Crystal & Space group & System & Functional & Remark & Result & experiment \\
\hline
GdMn2Si2 & I4/mmm & (001) biaxial strain, ε∥ = +1.6%, ε⊥ = 0 & PBEsol+DMFT & 4f levels left out & calculated VBM–CBM gap 0.0 eV & - \\
Ba2Sc2O5 & P4/mmm & - & PBEsol & - & calculated lowest direct band-gap energy E_dir 1.528 eV & - \\
AgCu & R-3m & - & MEAM (force field) & - & V/N 15 A^3/atom & - \\
Ag4InSnSb2 & P-4m2 & - & HSE06 & - & calculated VBM–CBM gap 0.0 eV & - \\
Cd2GaBiO6 & R3 & - & PBEsol & - & V/N 12 A^3/atom & - \\
BiInS3 & R3m & keeping the BiInSe3 lattice & HISS+SOC & - & calculated lowest direct band-gap energy E_dir 1.693 eV & BiInS3 (Pnma): band gap 1.3 eV (film, 500 nm, optical absorption) \\
ordered Sr0.5Ca0.5Te2 & P4/nbm & - & vdW-DF3-opt1 & doubtful: the gap is so narrow that the bands may be crossed or inverted & calculated lowest direct band-gap energy E_dir 0.932 eV & - \\
InGaAl2N3P & Cm & - & TPSSh & - & calculated VBM–CBM gap 0.5 eV & - \\
Ba2PbMoO6 & I4/m & - & PBEsol & - & V/N 16 A^3/atom & - \\
K3CeAs2S8 & P2_1/c & - & PBEsol & - & mean bond length between the As site and its 4 nearest neighbours 2.189 Å & - \\
C16H30Si2 & P-1 & - & HSE06+D3(BJ) & without LO-TO splitting & highest optical phonon frequency at Γ 3156 cm^-1 & - \\
Hg2NCl & P63/mmc & - & HSE06 & - & V/N 27 A^3/atom & - \\
LaHfNO2 & Pmma & - & r2SCAN & - & V/N 14 A^3/atom & - \\
TaFeB & Cmcm & at p = 8 GPa & PBEsol & - & density of states N(E) averaged over approximately EF ± 0.2 eV 0.368 states/eV per atom; spin polarization ratio near the Fermi energy -4.23 %; max. atomic spin moment ms 2.001 μ_B & - \\
Ca2BiTaO6 & Amm2 & - & PBE0@PBE & - & calculated lowest direct band-gap energy E_dir 5.387 eV & - \\
ZrNbSi & P-62m & - & SevenNet-l3i5 (machine-learned potential) & - & ΔEf -0.7 eV per atom & - \\
Fe5Ru4Si3 & Imm2 & - & SevenNet-0 (machine-learned potential) & - & bulk modulus B 228 GPa & - \\
Hg2Zn3S3Te2 & R3m & - & HSE06 & - & calculated VBM–CBM gap 0.6 eV & - \\
C10H24N2NiO6 & C2 & at p = 2 GPa & HISS & - & max. atomic spin moment ms 1.759 μ_B & - \\
AgCuIn & I4/mmm & - & WC & - & density of states N(E) averaged over approximately EF ± 0.2 eV 0.407 states/eV per atom & - \\
GePtS3Se & Pm & keeping the ZrPtS3Se lattice & rev-vdW-DF2 & - & calculated VBM–CBM gap 0.8 eV & - \\
Sn4Pb & P-3m1 & keeping the In4Pb lattice & PBEsol & - & bulk modulus B 58 GPa & - \\
AlBNP & P3m1 & - & r²SCAN+rVV10 & - & ΔEf -0.4 eV per atom & - \\
Y4SnSiS2 & I-4m2 & - & rev-vdW-DF2 & - & density of states N(E) averaged over approximately EF ± 0.2 eV 0.235 states/eV per atom & - \\